[r²SCAN] Nb₃Si₂ (P4/mbm), substitutional Au impurity at the Si site, 1 out of 12: a = 6.771 Å, c-axis length = 3.509 Å, mean distance between the dopant and its 9 nearest neighbours = 2.716 Å, relative change in volume per atom = 1.284 %
[r²SCAN] GaTl₂YI₆ (R3), neutral antisite Ga on the Tl sublattice (site 1 of 2), 30-atom supercell, elemental reference states: formation energy E_f = 1.0 eV
[GGA-PBEsol] TiAg₂MgSe₄ (100) (I4̄), film 8.9 angstroms in thickness: surface energy γ = 0.3 J/m²
[GGA-PBEsol] L12 trinickel silicide, substitutional Rh impurity at the Ni site, 1 out of 24: density of states within about 0.4 eV of the Fermi energy = 0.684 states/eV per atom
[TASK] PdMg₂O₄ (Imma): calculated width of the largest electronic gap close to E_F = 1.158 eV, calculated E_LUMO − E_HOMO = 1.158 eV
[HSEsol] InZnCsCl₆ (P312): calculated electronic band gap = 5.1 eV
[HSE12s] Mg₃Si₂ (P4/mbm): density of states within about 0.4 eV of the Fermi energy = 0.250 states/eV per atom
[GAM] Zn₂Ta₃N (P4₁32) (remark: doubtful: it includes the strain energy of another functional's geometry): heat of formation = -0.3 eV per atom
[HSE] chalcopyrite CuBS₂, substitutional Na impurity at the Cu site, 1 out of 10: calculated width of the largest electronic gap close to E_F = 2.778 eV, calculated E_LUMO − E_HOMO = 2.778 eV [experiment: CuBS2 (I-42d): optical gap 3.61 eV (at an unstated temperature, by diffuse reflectance, on a powder)]
[r²SCAN] LiNaCs₂Ge₂F₁₂ (C2): average distance between Li and its 6 nearest neighbours = 2.049 Å, average distance between Na and its 6 nearest neighbours = 2.265 Å
[r²SCAN] In3Te2S2 (P-1): density of states within about 0.4 eV of the Fermi energy = 0.235 states/eV per atom
[DFT-LDA] Ta₂Hf₃S₂Se₈ (Cm), 2D sheet, 2-layer slab: density of states within about 0.2 eV of the Fermi energy = 0.385 states/eV per atom